compound & symmetry & theory & result & expt. \\
\hline
Y₂RbCsO₄ & #187 & hybrid DFT (HSE06) & calculated smallest direct gap 4.741 eV & - \\
platinum monoboride & #194 & revTPSS & volume per atom 10.8 Å^3/atom & volume = 9.91 Å³/atom (diffraction) \\